First-principles data

Compound & Space group & Case & experimental value & Theory & Remark & Result \\
\hline
PdSr2Ge & Amm2, no. 38 & - & - & PET-MAD-S 1.6 (machine-learned potential) & - & GH 19.21 GPa; Young's modulus E in the Hill approximation 50.40 GPa; Poisson's ratio from the Hill-averaged bulk and shear moduli 0.311; aggregate compressional wave velocity VP 3.709 km s⁻¹; aggregate shear-wave velocity VS 1.941 km s⁻¹; Debye temperature ΘD from the average sound velocity 210.8 K \\
PbAl2Fe3 & P-6m2, no. 187 & - & - & r2SCAN & - & D(E) averaged from about 0.2 eV below to about 0.2 eV above EF 0.466 states/eV per atom; DOS spin polarization near EF -23.98 %; largest atomic spin magnetic moment 2.288 μB \\
RbY2InS4 & P-6m2 & +2% biaxial strain in the (11-20) plane, other dimensions held & - & PBEsol & - & softest optical mode frequency at q = 0 (negative if unstable) 35.61 cm-1; average high-frequency dielectric constant 6.341; zero-frequency electronic refractive index (directional average) 2.518 \\
Zn3SnSe3Te & P3m1, no. 156 & - & - & HSE06 & - & computed minimum direct band gap 1.579 eV; directional harmonic mean hole mass ⟨1/mh*⟩⁻¹ 0.318 m_0 \\
Bi2Au3La3SbH3 & R3, no. 146 & - & - & r2SCAN & - & directional harmonic mean hole mass ⟨1/mh*⟩⁻¹ 0.138 m_0 \\
Ru2PdSi2 & P4/mbm & - & - & r2SCAN+rVV10 & - & enthalpy of formation -0.51 eV per atom \\
lanthanum diselenide & Immm, no. 71 & (010) plane strained biaxially by +2.25%, remaining dimensions unchanged & LaSe2 (P21/c): band gap 1.06 eV (film, optical transmission) & PBEsol & - & computed electronic band gap 0.87 eV \\
WTiGe & P-62m, no. 189 & - & - & PET-OMAD-S (machine-learned potential) & - & softest optical mode frequency at q = 0 (negative if unstable) 93.62 cm-1 \\
Pt3Nb & Pm-3m, no. 221 & - & - & BEEF-vdW & without LO-TO splitting & top zone-centre optical mode 156 cm-1 \\
Co6WTa & P4/mmm, no. 123 & - & - & EAM (force field) & - & GH 53.65 GPa; Young's modulus E in the Hill approximation 148.5 GPa; elastic tensor component C11 234.5 GPa; elastic tensor component C12 193.4 GPa; elastic tensor component C13 207.5 GPa; elastic tensor component C33 232.9 GPa \\
Ti2Rh & I4/mmm & -2.4% biaxial strain in the (001) plane & - & PBEsol & without LO-TO splitting & top zone-centre optical mode 349 cm-1 \\
Nb3TaMo4 & P4/mmm & - & - & LDA & - & D(E) averaged from about 0.2 eV below to about 0.2 eV above EF 0.565 states/eV per atom \\
iron dinitride & Pnnm, no. 58 & using the RuN2 cell parameters & - & PBEsol & - & magnetic moment per atom 0.53 μB/atom \\
VZr2B4 & Immm, no. 71 & ε_biax = -1.2% in the (001) plane & - & r2SCAN+rVV10 & - & average volume per atom 10.8 Å³/atom \\
Sn2VS3Se3 & R3, no. 146 & - & - & rVV10 & - & average volume per atom 23.9 Å³/atom \\
L12-ordered Pt3Cr & - & ε_biax = +1.5% in the (001) plane & Pt3Cr (Pm-3m): net moment 0.63 μB/atom (from the magnetisation, on an annealed alloy) & LDA & - & magnetic moment per atom 0.64 μB/atom \\
Ti8PbGe3 & Imm2 & - & - & r2SCAN & - & mass per unit volume 6.804 g cm⁻³; average nearest-neighbor distance 2.631 Å; unit-cell edge length a 4.568 Å; unit cell dimension b 10.88 Å; lattice parameter c 7.933 Å; mean separation ⟨d⟩ between germanium and its 11 closest neighbors 2.817 Å \\
Mo2Si & I4/mcm, no. 140 & using the Ta2Si cell parameters & - & r2SCAN & - & D(E) averaged from about 0.2 eV below to about 0.2 eV above EF 0.816 states/eV per atom \\
B2CSe & I-42d, no. 122 & - & - & PBEsol & - & elastic tensor component C13 109.4 GPa; elastic tensor component C33 407.1 GPa; elastic tensor component C44 213.5 GPa; Poisson's ratio from the Hill-averaged bulk and shear moduli 0.148; aggregate compressional wave velocity VP 9.616 km s⁻¹; aggregate shear-wave velocity VS 6.179 km s⁻¹ \\
HfPt2Se5Te & Cm & - & - & optB88-vdW & - & directional harmonic mean hole mass ⟨1/mh*⟩⁻¹ 0.643 m_0 \\
Al2Se5 & C2/m, no. 12 & - & - & LDA & - & directional harmonic mean hole mass ⟨1/mh*⟩⁻¹ 0.720 m_0 \\
GaAgGeO4 & I-4, no. 82 & using the AgAlGeO4 cell parameters & - & HISS & - & computed minimum direct band gap 4.223 eV \\
InHf4 & Immm, no. 71 & - & - & optB88-vdW & - & D(E) averaged from about 0.4 eV below to about 0.4 eV above EF 1.055 states/eV per atom \\
NbW2Ta3 & P4/mmm, no. 123 & - & - & SevenNet-l3i5 (machine-learned potential) & without LO-TO splitting & top zone-centre optical mode 188 cm-1 \\